Ca₂ZrTiO₆ [C2/m]
functional: r2SCAN+D3(BJ)-ATM
remark: without LO-TO splitting
highest phonon wavenumber at q = 0 (without LO–TO splitting): 816 cm⁻¹

RbAu3Si [R3m], +1.5% biaxial strain in the (11-20) plane
functional: HSE06
remark: without LO-TO splitting
highest phonon wavenumber at q = 0 (without LO–TO splitting): 297 cm⁻¹

CrB-type CaSi [Cmcm], -2% uniaxial strain along [100]
functional: SevenNet-0 (machine-learned potential)
remark: without LO-TO splitting
highest phonon wavenumber at q = 0 (without LO–TO splitting): 291 cm⁻¹
measured: CaSi (Cmcm): highest zone-centre phonon 355.9 cm⁻¹ (film, micro-Raman at room temperature)

Sb2Se2Te [R-3m], +4.5% shear strain between [11-20] and [0001]
functional: r2SCAN+D3(BJ)
remark: without LO-TO splitting
highest phonon wavenumber at q = 0 (without LO–TO splitting): 197 cm⁻¹